Calculated properties

DFT (LDA) predicts that ScInAl2O6 (P-3m1) has a cell volume per atom of 10.4 Å³ per atom.

PET-OMat-S (machine-learned potential) predicts that La4Y2Si3Se3 (C2/m) has a lowest optical phonon frequency at Γ (imaginary shown as negative) of 88.58 cm-1.

Measurements on unstrained MoSi2 (I4/mmm) find a volume of 13.42 Å³/atom (diffraction). BEEF-vdW predicts that β-MoSi2 (+1.6% biaxial strain parallel to (10-10)) has a cell volume per atom of 13.8 Å³ per atom.

MACE-MPA-0 (machine-learned potential) predicts that CaLa2TiP4 (P2/m) has a cell volume per atom of 23.1 Å³ per atom.

MACE-MPA-0 (machine-learned potential) predicts that In3NiAl3Ge2 (P-62m) (remark: without LO-TO splitting) has a highest Γ-point phonon frequency of 245 cm-1.

DFT (r2SCAN) gives In2Al4As5Bi (P3m1) (-2.25% biaxial strain parallel to (0001)) an energy relative to the unstrained structure of 12.29 meV atom⁻¹ and an avg. in-plane stress (+ = tension) of -3.451 GPa.

vdW-DF-cx predicts that K2GeF6 (P-3m1) (+1.2% biaxial strain parallel to (0001)) has an energy relative to the unstrained structure of 0.998 meV atom⁻¹ and an avg. in-plane stress (+ = tension) of 0.820 GPa.

GLLB-SC gives C18H14O2Se2 (P-1) a calculated electronic band gap of 1.12 eV.

DFT-PBEsol gives Sn2GeSi5 (P1) a longitudinal wave speed cL in a polycrystal of 5.740 km/s, a speed of sound (shear waves, polycrystal) of 3.333 km/s and a θD from elastic constants of 383.6 K.

revTPSS predicts that SnGeO3 (Cmcm) (remark: doubtful) has a calculated electronic band gap of 0.66 eV.

DFT-PBEsol predicts that BiVO3 (R3c) (in the BiNiO3 lattice) has a total magnetic moment per atom of 0.40 μ_B/atom.

RPA@PBEsol predicts that VHfS4 (I-4) (ferromagnetic configuration) (remark: doubtful: it includes the strain energy of another functional's geometry) has a formation energy per atom of -1.00 eV per atom.

MACE-MPA-0 (machine-learned potential) gives MoPd9Au2 (I4/mmm) (remark: without LO-TO splitting) a highest Γ-point phonon frequency of 212 cm-1.

WC+SOC gives CaRuCuSi2 (I-4m2) (-1.5% (001) biaxial strain, out-of-plane dimension fixed) a density of states N(E) averaged over approximately EF ± 0.2 eV of 0.540 states/eV per atom.

PET-OMat-S (machine-learned potential) predicts that PbSiGe2 (Pmm2) (-0.75% biaxial strain parallel to (001)) has an energy relative to the unstrained structure of 0.673 meV atom⁻¹ and an avg. in-plane stress (+ = tension) of -0.548 GPa.

BLYP gives Bi3RuTi2O9 (C2/m) a density of states N(E) averaged over approximately EF ± 0.4 eV of 0.351 states/eV per atom.

SevenNet-0 (machine-learned potential) gives Sc4LiZnGa2 (P4/mmm) a formation energy per atom of -0.45 eV per atom.

hybrid DFT (HSE06) predicts that In4Ta2O11 (P-1) (in the Bi4Ta2O11 lattice) has a calculated smallest valence-to-conduction band gap at the same k-point of 3.031 eV.

DFT (r2SCAN) predicts that D019 WCo3 (+1.2% biaxial strain parallel to (0001)) has a total magnetic moment per atom of 0.43 μ_B/atom.

r2SCAN+D3(BJ) gives Si3CSe8 (C2) a directional harmonic mean hole mass ⟨1/mh*⟩⁻¹ of 1.047 m_0.

PBEsol+DMFT gives Gd2CuO4 (I4/mmm) a maximum dynamically screened moment of a d shell in the paramagnetic state of 0.224 μ_B, a maximum instantaneous local moment of a d shell of 0.788 μ_B and a ratio of the quasiparticle effective mass to the band mass of 1.952.

DFT (r2SCAN) gives NiCoPd3Al (P-6m2) (in the NiAuPd3Al lattice) a density of states N(E) averaged over approximately EF ± 0.2 eV of 0.678 states/eV per atom, an electron spin polarization in an energy window around EF of -46.85 % and a largest local magnetic moment (spin contribution) of 2.310 μ_B.

BEEF-vdW gives YPtAlGe (Cmcm) a density of states N(E) averaged over approximately EF ± 0.2 eV of 0.514 states/eV per atom.

hybrid DFT (HSE06) gives Hf3Zr3GeSi2 (P-62m) (+1% biaxial strain parallel to (11-20)) a cell volume per atom of 19.8 Å³ per atom.